Calculated properties

Fe₆LiGe₄ (#166), (0001) facet, 6.4 Å film / LDA / calculated band gap 0.00 eV
ZnMgO₂ (#123), (110) facet, 12.7 Å film / HSE06 / calculated band gap 2.94 eV [expt.: ZnMgO2 (alloy, P63mc): band gap 4.5 eV (film)]
Ga₂AlInP₄ (#8) / WC / calculated band gap 1.15 eV
beta-H₂CdO₂, sheet, 1 layer / HSE06@PBE / calculated band gap 3.90 eV [expt.: H2CdO2 (P-3m1): band gap 4.45 eV (nanostructure, 40 nm, optical absorption)]